## Sb4Se3Te3, sheet
DFT-LDA results
E_vac − E_VBM: 5.19 eV

## Fe5 Ni3 (space group C2, monoclinic), uniaxial ε_[010] = -4.5%, ε_⊥ = 0
PET-OMat-S (machine-learned potential) results
energy relative to the unstrained structure: 18.85 meV per atom
stress along the uniaxial loading direction (positive for tension): -11.33 GPa

## ordered WGe0.5Si1.5 (space group P2/m, monoclinic)
PET-OMat-S (machine-learned potential) results
cell volume per atom: 14.1 A^3/atom

## HfNb7N8 (space group Cmmm)
DFT (PBEsol) results
heat of formation: -1.32 eV per atom

## InGaSeTe, sheet, +2.4% biaxial strain in its plane
SCAN results
electron effective mass m*: 0.18 m_0

## Ag1 Ga1 O2 (space group I-42d, tetragonal)
DFT (PBE) results
remark: doubtful
DOS near E_F (about ±0.2 eV): 0.029 states/eV per atom

## Au2 Ni1 Sn1 (space group F-43m, cubic)
DFT-LDA results
DOS near E_F (about ±0.2 eV): 0.507 states/eV per atom
mean Fermi speed: 6.857 10⁵ m/s

## In2 N1 P1 Sr4 (space group Amm2, orthorhombic)
DFT (PBE) results
lattice constant a: 5.559 Å
lattice constant b: 3.933 Å
c: 22.35 Å
theoretical density: 4.249 g/cm³
mean distance to the closest neighbouring atom: 2.856 Å
shortest P nearest-neighbour distance: 2.895 Å

## PbCaNb2O6 (space group P4/mmm)
DFT-LDA results
remark: doubtful: it includes the strain energy of another functional's geometry
heat of formation: -2.77 eV per atom

## ordered Sn0.75Si0.25O2 (space group R-3, rhombohedral)
LAK results
remark: doubtful: the k-points may have missed a band edge, or a crossing of bands
reciprocal of the direction-averaged inverse hole effective mass: 3.280 m_0

## ordered Cd0.5Zn0.5S0.5Se0.5 (space group P3m1, trigonal)
DFT-LDA results
remark: without LO-TO splitting
ω_max(Γ): 337 cm^-1

## Al2SeS (space group R3m)
PBE+D3(BJ) results
static ε_r: 8.3

## Rh3O4 (space group Fd-3m)
PET-OMat-S (machine-learned potential) results
cell volume per atom: 12.0 A^3/atom

## Al1 Ni1 (space group R-3m, rhombohedral)
DFT (PBE) results
ρ_0λ within the basal plane: 7.651 10⁻¹⁶ Ω m²
ρ × λ parallel to the c axis: 8.891 10⁻¹⁶ Ω m²

## Sc2InN3 (space group P-3m1), +1% biaxial strain in the (0001) plane
DFT (PBE) results
cell volume per atom: 12.1 A^3/atom

## C1 Ge3 Si3 Ta1 (space group Cm, monoclinic)
PET-MAD-S 1.6 (machine-learned potential) results
cell volume per atom: 18.9 A^3/atom

## 3C-SiC (space group F-43m)
DFT (PBE) results
cell volume per atom: 10.5 A^3/atom
measured: volume = 10.35 Å³/atom (diffraction)

## In1 O6 Pb2 Sr1 (space group Fm-3m, cubic)
SevenNet-l3i5 (machine-learned potential) results
lowest optical-branch frequency at the BZ center (negative for an imaginary mode): -210.4 cm^-1

## Cu1 Gd1 In1 O4 (space group I4mm, tetragonal), under 6 GPa
LAK results
largest on-site spin moment: 6.696 Bohr magnetons

## AlB2-type NbB2, under 10 GPa
DFT (PBE) results
change in cell volume: -3.212 %

## P1 Ta1 (space group I41md, tetragonal), +2.25% [100]/[001] shear strain
DFT (PBE) results
remark: without LO-TO splitting
ω_max(Γ): 404 cm^-1
measured: unstrained P1 Ta1 (I41md): highest zone-centre phonon = 411 cm⁻¹ (single crystal, Raman at room temperature)

## Ba2 O6 Sn1 Zr1 (space group Fm-3m, cubic)
DFT (PBEsol) results
theoretical smallest valence-to-conduction band gap at the same k-point: 4.180 eV
measured: BaZr0.5Sn0.5O3 (alloy, Pm-3m): band gap = 4.2 eV (UV-vis diffuse reflectance at room temperature)

## Cu2AgSn (space group Fm-3m)
WC results
cell volume per atom: 15.4 A^3/atom

## Si4 Ta1 Ti3 (space group Pm, monoclinic)
PET-MAD-S 1.6 (machine-learned potential) results
remark: without LO-TO splitting
ω_max(Γ): 460 cm^-1

## C1 Nb1 (space group F-43m, cubic), under 10 GPa
DFT (PBE) results
theoretical band gap: 0.00 eV
measured: C1 Nb1 (Fm-3m) at ambient pressure: band gap = 0 eV (a metal, no gap)

## HfTiTaN3 (space group P3m1)
DFT (PBE) results
remark: doubtful: it includes the strain energy of another functional's geometry
heat of formation: -1.42 eV per atom

## Cd7ZnSe8 (space group P3m1), +1.2% shear strain between [11-20] and [0001]
DFT (PBEsol) results
electron effective mass m*: 0.06 m_0

## WMoS2Se2 (space group Pm), +1.5% biaxial strain in the (001) plane
PBE+D3(BJ) results
reciprocal of the direction-averaged inverse hole effective mass: 0.716 m_0
energy relative to the unstrained structure: 6.221 meV per atom
average in-plane stress (tensile positive): 3.631 GPa

## Ga2 Y1 (space group P6/mmm, hexagonal)
PET-MAD-S 1.6 (machine-learned potential) results
cell volume per atom: 20.7 A^3/atom
measured: volume = 21.10 Å³/atom (diffraction)

## Ag4 Co1 Ni3 O8 (space group C2/m, monoclinic)
r2SCAN meta-GGA results
largest on-site spin moment: 1.450 Bohr magnetons

## 1T-TiS2
rev-vdW-DF2 results
remark: without LO-TO splitting
ω_max(Γ): 367 cm^-1

## Co1 Ge1 Pt1 Si1 (space group P21/m, monoclinic)
r2SCAN meta-GGA results
remark: doubtful: it includes the strain energy of another functional's geometry
heat of formation: -0.47 eV per atom